Simulation summary

AlCu (R$\bar{3}$m, rhombohedral) by GGA-PBEsol -> volume 13.4 Å³ per atom [experimental value: AlCu (C2/m): volume 14.03 Å³/atom (diffraction)]
ordered W$_{0.5}$Mo$_{0.5}$S$_{2}$ (P$\bar{6}$m2, hexagonal), biaxially strained by -3% in the (0001) plane by PBE+D3(BJ) -> mean electron effective mass 0.45 electron masses
ordered PtGe$_{0.5}$Si$_{0.5}$ (Pmn2$_{1}$, orthorhombic) by PET-OMat-S (machine-learned potential) -> formation energy -0.56 eV per atom
CoO$_{3}$Rb$_{3}$ (P2$_{1}$/c, monoclinic) by PBE+U -> net magnetic moment 0.00 μB per atom
Sn (Ia$\bar{3}$, cubic) by GGA-PBEsol -> volume 31.2 Å³ per atom [experimental value: Sn (I41/amd): volume 27.06 Å³/atom (298 K, diffraction)]
AgMn$_{3}$O$_{6}$ (Cc, monoclinic) by PBE+U -> largest spin moment on one atom 3.880 μB
wurtzite GeC (P63mc), at 4.5 GPa by HSE06@PBE -> computed smallest direct gap 4.156 eV
ordered Hf$_{0.5}$Zr$_{1.5}$Cu (P2/m, monoclinic), shear strain of +4.5% between the [001] and [010] directions by vdW-DF-cx -> density of states within about 0.4 eV of the Fermi level 0.668 states/eV per atom, energy relative to the unstrained cell 7.955 meV/atom, shear stress 3.073 GPa
Na$_{2}$O$_{4}$PbTi (I$\bar{4}$m2, tetragonal) by GGA-PBE -> formation energy -1.85 eV per atom
Ru9Pt (P-6m2), -1.5% biaxial strain in the (10-10) plane, other dimensions held by r²SCAN -> mean distance to the nearest neighbour 2.597 Å, shortest distance from Ru to its first shell of neighbours 2.566 Å, longest distance from Ru to its first shell of neighbours 2.731 Å
Sb$_{2}$Te$_{3}$ (R$\bar{3}$m, rhombohedral), under 1.5 GPa by CHGNet 0.3.0+D3(BJ) (machine-learned potential) -> volume 30.4 Å³ per atom [experimental value: Sb2Te3 (R-3m) at ambient pressure: volume 31.24 Å³/atom (diffraction)]
P$_{2}$Sb (P2$_{1}$/m, monoclinic) by PBE+D3(BJ) -> lattice constant a 4.127 Å, lattice constant b 3.761 Å, lattice constant c 7.806 Å, density 5.169 g/cm³, mean distance to the nearest neighbour 2.407 Å, β of the conventional cell 103.1 °